Simulation summary

Within DFT (LDA), YGaAlN<sub>3</sub> (space group Cm) (-1.5% [001] uniaxial strain) is found to have a calculated energy gap of 2.19 eV.

Within HSE06@PBE, wurtzite BAs ((0001) plane strained biaxially by +2.4%, remaining dimensions unchanged) is found to have a calculated energy gap of 1.68 eV. Experiment gives unstrained BAs (zincblende, F-43m) a band gap of 1.82 eV.

BP (space group P-6m2) ((0001) biaxial strain, ε = +2%) was studied in HSE06@PBE, where its calculated energy gap equals 1.12 eV. Measurements on unstrained BP (sphalerite) find a band gap of 2.1 eV (298 K, approximate).

GeSi<sub>3</sub>O<sub>8</sub> (space group P2/m) was studied in PBE0@PBE, where its calculated energy gap equals 6.27 eV.

Within PBE0@PBE, W<sub>2</sub>SeTe<sub>3</sub> (space group P3m1) (ordering with P3m1 symmetry, 7% of pairs unlike) is found to have a calculated energy gap of 1.77 eV.

Within r2SCAN+rVV10, W<sub>2</sub>Ta<sub>2</sub>Se<sub>7</sub>Te (space group P3m1) is found to have a calculated energy gap of 0.00 eV.

Ge2SSe (space group Cc) was studied in GLLB-SC, where its calculated energy gap equals 1.63 eV. When Ge2SSe (alloy, Pnma) is measured, the band gap is 1.38 eV (polarised absorption and photoreflectance).

Within DFT-PBEsol, TiNbCo4 (space group F-43m) is found to have a calculated energy gap of 0.00 eV.

Within r2SCAN+D3(BJ), GeSnS<sub>3</sub>Se (space group P3m1) ((0001) biaxial strain, ε = -1.5%) (remark: doubtful: the gap is so narrow that the bands may be crossed or inverted) is found to have a calculated energy gap of 0.02 eV.

Within DFT-PBE, Ge3Si3N8 (space group R3) (+1.2% biaxial strain in the (10-10) plane) is found to have a calculated energy gap of 2.58 eV.

Within DFT (LDA), InGaAsBi (space group Pmm2) ((100) biaxial strain, ε = +2.4%) is found to have a calculated energy gap of 0.00 eV.

sellaite (MgF<sub>2</sub>) was studied in DFT-PBEsol, where its calculated energy gap equals 6.94 eV. Experimentally, it has a band gap of 12.0 eV.

Within DFT (LDA), GeBi<sub>4</sub>Te<sub>7</sub> (space group P-3m1) is found to have a calculated energy gap of 0.34 eV. Experimentally, it has a band gap of 0.17 eV (layered, alternating Bi2Te3 quintuple and GeBi2Te4 septuple layers, PbBi4Te7 type, single crystal, 23 K, ARPES).

SrTiO<sub>3</sub> (space group P6<sub>3</sub>/mmc) (+2% [1-100] uniaxial strain) was studied in DFT-HSE06, where its calculated energy gap equals 3.33 eV. In experiments on unstrained SrTiO3 (perovskite), the band gap is 3.2 eV (approximate value).

Within DFT-r2SCAN, LiBiO2 (space group R-3m) is found to have a calculated energy gap of 1.55 eV.

Within DFT-HSE06, wurtzite CdS is found to have a calculated energy gap of 2.14 eV. Experiment gives it a band gap of 2.4 eV (greenockite).